{"compound": "orthorhombic SiS2", "lab value": "formation enthalpy -250 kJ/mol (298 K, thermochemical tables)", "method": "rVV10", "formation energy [eV/atom]": -0.64}
{"compound": "tetragonal WB", "lab value": "formation enthalpy -63 kJ/mol (α, tetragonal Bg α-MoB-type, 298 K)", "method": "RPBE", "formation energy [eV/atom]": -0.36}
{"compound": "3C-SiC", "lab value": "formation enthalpy -73.1 kJ/mol (give or take 0.033, at 298 K)", "method": "PBE0", "formation energy [eV/atom]": -0.28}
{"compound": "hexagonal NbB2", "lab value": "formation enthalpy -251.2 kJ/mol (298 K)", "method": "B3LYP", "formation energy [eV/atom]": -0.65}
{"compound": "Cs2CO3", "space_group": "P21/c", "lab value": "formation enthalpy -1139.7 kJ/mol (298 K)", "method": "MS2", "formation energy [eV/atom]": -1.77}
{"compound": "NH6AsO4", "space_group": "I-42d", "lab value": "formation enthalpy -1052 kJ/mol (298 K)", "method": "r2SCANh", "formation energy [eV/atom]": -0.94}
{"compound": "NbBr5", "space_group": "P-1", "lab value": "NbBr5 (phase not stated): formation enthalpy -556.4 kJ/mol, or -0.9611 eV/atom (298 K)", "method": "HSEsol", "formation energy [eV/atom]": -0.97}
{"compound": "α-Sr3(PO4)2", "space_group": "R-3m", "lab value": "formation enthalpy -4129 kJ/mol, or -3.292 eV/atom (298 K)", "method": "r2SCAN+rVV10", "formation energy [eV/atom]": -3.23}
{"compound": "orthopyroxene MnGeO3", "method": "r²SCAN", "formation energy [eV/atom]": -1.89}
{"compound": "Co3V", "space_group": "P63/mmc", "method": "PET-OMATPES (a learned potential that was trained on r2SCAN), at its own relaxed structure and not DFT's", "formation energy [eV/atom]": -0.04}
{"compound": "Cd4As2I3", "space_group": "Pa-3", "method": "rVV10", "formation energy [eV/atom]": -0.35}
{"compound": "A15 Nb3Ge", "space_group": "Pm-3n", "method": "r2SCANh", "formation energy [eV/atom]": -0.38}
{"compound": "RhGd", "space_group": "Pm-3m", "lab value": "formation enthalpy -140 kJ/mol (give or take 0.022, by direct synthesis calorimetry)", "method": "HSEsol", "formation energy [eV/atom]": -0.88}
{"compound": "ZnBa2Si2O7", "space_group": "C2/c", "method": "B3LYP", "formation energy [eV/atom]": -3.00}
{"compound": "Al6BeO10", "space_group": "P21/c", "lab value": "Al6BeO10 (phase not stated): formation enthalpy -1344.9 kcal/mol, or -3.4306 eV/atom (298 K)", "method": "vdW-DF3-opt2", "formation energy [eV/atom]": -3.22}
{"compound": "Co3S4", "space_group": "Fd-3m", "lab value": "formation enthalpy -359.2 kJ/mol (298 K)", "method": "revTPSS", "formation energy [eV/atom]": -0.39}
{"compound": "K2O2", "space_group": "Cmce", "lab value": "formation enthalpy -494.1 kJ/mol (298.15 K)", "method": "PBE0", "formation energy [eV/atom]": -1.04}
{"compound": "CsNO3", "space_group": "P31", "lab value": "formation enthalpy -506 kJ/mol (298 K)", "method": "HSE06+D3", "formation energy [eV/atom]": -1.08}
{"compound": "orthorhombic FeLaO3", "lab value": "formation enthalpy -1351 kJ/mol (compiled experimental thermochemistry)", "method": "PBEsol", "formation energy [eV/atom]": -2.48}
{"compound": "GaBa2Se4", "space_group": "P21/c", "method": "revTPSS", "formation energy [eV/atom]": -1.54}
{"compound": "Al2NiY", "space_group": "Cmcm", "method": "revPBE", "formation energy [eV/atom]": -0.65}
{"compound": "1T-ZrSe2", "space_group": "P-3m1", "method": "vdW-DF-cx", "formation energy [eV/atom]": -1.36}
{"compound": "FeB-type YPt", "space_group": "Pnma", "lab value": "formation enthalpy -208 kJ/mol (powder, direct synthesis calorimetry at 1473 K)", "method": "optB86b-vdW", "formation energy [eV/atom]": -1.29}
{"compound": "Ta2K3AsS11", "space_group": "Cc", "method": "SCAN", "formation energy [eV/atom]": -0.97}
{"compound": "Mg2Si", "space_group": "Fm-3m", "lab value": "formation enthalpy -67 kJ/mol", "method": "HSE06", "formation energy [eV/atom]": -0.19}
{"compound": "ZnCs2Ge3Se8", "space_group": "P212121", "method": "HSEsol", "formation energy [eV/atom]": -0.75}
{"compound": "Ca2Fe2O5", "space_group": "Pnma", "lab value": "formation enthalpy -2133.8 kJ/mol, or -2.4573 eV/atom (298 K)", "method": "vdW-DF3-opt2", "formation energy [eV/atom]": -2.28}
{"compound": "VNaSi2O6 pyroxene", "method": "rVV10", "formation energy [eV/atom]": -2.67}
{"compound": "V4AlS8", "space_group": "F-43m", "method": "SCAN", "formation energy [eV/atom]": -1.21}
{"compound": "Zn4Si2O7(OH)2·H2O", "space_group": "Imm2", "lab value": "formation enthalpy -3865 kJ/mol for Zn4Si2H4O10 (298.15 K, melt solution calorimetry)", "method": "RPBE", "formation energy [eV/atom]": -1.61}
{"compound": "trirutile-type Ta2NiO6", "method": "r2SCAN+U, corrected for spin-orbit coupling", "formation energy [eV/atom]": -2.79}
{"compound": "KV2O13I3", "space_group": "Ima2", "method": "PBE+D3", "formation energy [eV/atom]": -1.21}